Simulation summary

Within MACE-MPA-0+D3(BJ) (machine-learned potential), tetragonal PbTiO3 (lead titanium oxide) (space group I4/mcm, no. 140) is found to have an average volume per atom of 12.3 Å^3/atom. In experiments on PbTiO3 (P4mm), the volume is 12.68 Å³/atom (298 K, diffraction). TaWMo2S8 (space group Pmm2) was studied in LDA, where its density of states within about 0.4 eV of the Fermi energy equals 0.280 states/eV per atom. In2Ga2PAs3 (space group R3m) was studied in PBE0, where its computed max. energy gap near EF equals 1.439 eV and its computed E_gap (HOMO-LUMO) equals 1.439 eV. Within MACE-MPA-0 (machine-learned potential), FeSi-type ruthenium monosilicide(001) (thickness t = 7.1 Å) is found to have a specific surface energy of 2.06 J/m2.